crystal; space group; case; functional; remark; result; experiment
InGaSSe; P-6m2; Cl substituting for Se, 1 in 8; rVV10; -; "theoretical widest band gap in the vicinity of the Fermi level 0.366 eV; theoretical occupied-unoccupied gap 0.000 eV"; -
tungsten(IV) sulfide (WS2); -; neutral antisite sulfur on the tungsten sublattice in a sheet, 36-atom supercell; HSEsol; doubtful; theoretical widest band gap in the vicinity of the Fermi level 0.871 eV; -
Sb2Se2Te; -; bromine-on-tellurium substitution in a sheet, in-plane biaxial strain ε = +1.5%, substitution fraction 1/7; HSEsol; -; "theoretical widest band gap in the vicinity of the Fermi level 0.710 eV; theoretical occupied-unoccupied gap 0.000 eV; total spin magnetic moment of the cell 1 μ_B; highest spin magnetic moment among all atomic sites 0.030 μ_B"; -
trigonal ordered Mg0.5Zn0.5O; P3m1; neutral oxygen vacancy defect (site 1 of 6), 48-atom supercell; HSE06+D3(BJ)-ATM; -; "theoretical widest band gap in the vicinity of the Fermi level 1.778 eV; theoretical occupied-unoccupied gap 1.124 eV"; Mg0.5Zn0.5O (alloy, P63mc): band gap = 4.5 eV (film)
tetragonal lead(II) titanate; -; neutral hydrogen interstitial, 30-atom supercell; LDA; -; "theoretical widest band gap in the vicinity of the Fermi level 1.923 eV; theoretical occupied-unoccupied gap 0.000 eV"; -
trigonal ordered Cd0.875Zn0.125Se; P3m1; -; HSE06@PBE; -; "theoretical widest band gap in the vicinity of the Fermi level 1.460 eV; theoretical occupied-unoccupied gap 1.460 eV"; -
triclinic silicon(IV) oxide (SiO2); P1; antimony-on-silicon substitution (site 3 of 4), substituted fraction x = 1/8; HSE06@PBE; -; "theoretical widest band gap in the vicinity of the Fermi level 3.393 eV; theoretical occupied-unoccupied gap 1.858 eV; total spin magnetic moment of the cell 1 μ_B; highest spin magnetic moment among all atomic sites 0.211 μ_B"; undoped SiO2 (phase not stated): band gap = 9.0 eV (300 K)
hexagonal diamond Si; P63/mmc; Ga substituting for Si, 6.25% Ga; SCC-DFTB (tight binding); -; "theoretical widest band gap in the vicinity of the Fermi level 0.900 eV; theoretical occupied-unoccupied gap 0.000 eV"; undoped Si (4-layer polytype, P63/mmc): band gap = 1.2 eV (optical transmission)
InGaZnO4; R3m; Sn substituting for Ga, 1 in 4; AM05; -; "theoretical widest band gap in the vicinity of the Fermi level 0.788 eV; theoretical occupied-unoccupied gap 0.000 eV"; undoped InGaZnO4 (R-3m): band gap = 3.27 eV (powder, optical gap)
monoclinic La2LuScO6; Pm; -; PBE; -; "theoretical widest band gap in the vicinity of the Fermi level 3.588 eV; theoretical occupied-unoccupied gap 3.588 eV"; -
SnScSbTe4; -; 2D slab; HSE06; doubtful: the step to a band edge, which was taken from another method's bands, may not hold here; "theoretical widest band gap in the vicinity of the Fermi level 0.659 eV; theoretical occupied-unoccupied gap 0.659 eV"; -
trigonal ordered W0.5Mo0.5S1.5Se0.5; P3m1; -; PBE+D3(BJ); -; "theoretical widest band gap in the vicinity of the Fermi level 0.676 eV; theoretical occupied-unoccupied gap 0.676 eV"; -
monoclinic magnesium metavanadate (MgV2O6); C2/m; neutral oxygen vacancy defect (2-fold site), 27-atom supercell; LDA; -; "theoretical widest band gap in the vicinity of the Fermi level 1.895 eV; theoretical occupied-unoccupied gap 0.229 eV"; -
PbGeC2; P-4m2; neutral Pb vacancy, 32-atom cell; revPBE+D3(BJ); -; "theoretical widest band gap in the vicinity of the Fermi level 0.782 eV; theoretical occupied-unoccupied gap 0.070 eV"; -
rhombohedral Cu3TeS3Cl; R3m; -; LAK; -; "theoretical widest band gap in the vicinity of the Fermi level 1.142 eV; theoretical occupied-unoccupied gap 1.142 eV"; -
triclinic Ga7P4As2Sb; P1; -; PBEsol+D3(BJ); -; "theoretical widest band gap in the vicinity of the Fermi level 0.831 eV; theoretical occupied-unoccupied gap 0.831 eV"; -
YAl2N3; Cmc21; neutral N vacancy (3-fold site), 36-atom cell; PBEsol; -; "theoretical widest band gap in the vicinity of the Fermi level 1.565 eV; theoretical occupied-unoccupied gap 0.000 eV"; -
monoclinic In2Al2P3Bi; Pm; -; r2SCAN+D4; -; "theoretical widest band gap in the vicinity of the Fermi level 0.625 eV; theoretical occupied-unoccupied gap 0.625 eV"; -
Ag3Cu5O4; P2/m; Na substituting for Ag (site 2 of 3), 1 in 6; HSE06; -; "theoretical widest band gap in the vicinity of the Fermi level 1.752 eV; theoretical occupied-unoccupied gap 1.752 eV"; -
hexagonal ordered Hg0.5Zn0.5S; P63mc; neutral sulfur vacancy defect (next to 1 Hg and 3 Zn), 32-atom supercell; RPBE; -; "theoretical widest band gap in the vicinity of the Fermi level 1.011 eV; theoretical occupied-unoccupied gap 1.011 eV"; -
Sn2S3Se; Imm2; Cl substituting for Se, 1 in 4; r2SCAN; -; "theoretical widest band gap in the vicinity of the Fermi level 0.890 eV; theoretical occupied-unoccupied gap 0.000 eV"; -
hexagonal ordered W0.5Mo0.5Se2; P-6m2; neutral hydrogen interstitial, 24-atom supercell; LDA; -; "theoretical widest band gap in the vicinity of the Fermi level 0.475 eV; theoretical occupied-unoccupied gap 0.000 eV"; W0.5Mo0.5Se2 (monolayer, P63/mmc): optical gap = 1.57 eV (monolayer, 300 K, photoluminescence)
GeSi2N4; Cc; V substituting for Si (site 1 of 2), 1 in 8; HSE06; doubtful; theoretical widest band gap in the vicinity of the Fermi level 2.547 eV; -
monoclinic ordered Zn0.25Cd0.75S; Cm; neutral antisite sulfur on the cadmium sublattice (site 2 of 3), 32-atom supercell; LDA; -; "theoretical widest band gap in the vicinity of the Fermi level 0.721 eV; theoretical occupied-unoccupied gap 0.721 eV"; -